Simulation summary

AlMoB in C2/c; DFT-r2SCAN; DOS near E_F (about ±0.4 eV): 0.211 states/eV per atom
ordered YGa₀.₅In₀.₅N₂ in R3̄m; DFT-r2SCAN; theoretical band gap E_g: 2.12 eV
Mg₆Se₂STe₃ in P6̄2m; DFT-PBE; density: 4.272 g/cm3; mean nearest-neighbour distance: 2.791 Å; unit-cell parameter a: 6.957 Å; c-axis lattice parameter: 6.666 Å; average distance from S to its 6 nearest neighbors: 2.736 Å; average distance from Se to its 6 nearest neighbors: 2.831 Å
Sn₂CuAg₂Pd₃ in Pmm2; PET-OMAD-S (machine-learned potential); incompressibility: 135 GPa
yttrium tantalate (YTaO₄) in P2₁/c; MACE-MPA-0+D3(BJ) (machine-learned potential); min. optical phonon freq. at Γ (imag. as negative): 53.11 cm^-1
wurtzite AlP in P63mc, (11-20) surface, 9.7 Å film; revTPSS; electron affinity: 3.83 eV
GaLaBaO₄ in I4mm; CHGNet 0.3.0 (machine-learned potential); average volume per atom: 14.6 Å³ per atom; vs measured: GaLaBaO4 (P212121): volume 15.42 Å³/atom (diffraction)
Ta₂Ti₃Si₃ in Ama2, Al-for-Si substitution (Al(Si)) (site 3 of 3), 1/12 substitution; rev-vdW-DF2 (remark: doubtful: it includes the strain energy of another functional's geometry); substitutional energy: 1.07 eV
Ga3Al2Sb5, (11-20) film, about 9 Å thick ({110} on the underlying cubic axes), with Bi for the outermost Sb; DFT-PBE; ionization potential (IP): 4.21 eV
CoTiGe₂Si₂ in R3m, neutral Co antisite on the Ti site (Co(Ti)), 24-atom host supercell; DFT-PBE; DOS near E_F (about ±0.4 eV): 0.476 states/eV per atom
Sr3CaPb12 in Im-3m; PET-OMAD-S (machine-learned potential); average volume per atom: 29.9 Å³ per atom
GaTlSeTe, As-for-Te substitution (As(Te)) in a sheet, 25% As substitution; DFT-PBEsol; distance between the outermost atomic planes: 5.363 Å; doped-site bond distance d_avg, averaged over the 3 nearest neighbours: 2.655 Å; per-atom area change ΔA/A_0: -5.124 %
LiRbO in Pnma; PBEsol+D3(BJ) (remark: doubtful: it includes the strain energy of another functional's geometry); E_f: -1.51 eV/atom
ordered Mg₀.₅Zn₀.₅O in C2/m, (010) slab, 6.0-Å-thick slab; RPBE; electron affinity: 3.11 eV
Al₅GaP₄Sb₂ in Cm; HSEsol; theoretical largest E_g near the Fermi energy: 0.995 eV; theoretical energy of the lowest unoccupied state relative to the highest occupied state: 0.995 eV
Al₆Ag₃Nb₄Si₃ in Pmm2; DFT-PBE; average volume per atom: 16.3 Å³ per atom